{"formula": "B1 indium mononitride", "case": "-2.25% isotropic strain within the (001) plane", "experimental value": "InN (F-43m): highest zone-centre phonon 457 cm⁻¹ (film, Raman scattering)", "xc": "GFN1-xTB (tight binding)", "remark": "without LO-TO splitting", "highest Γ-point phonon frequency [cm^-1]": 300}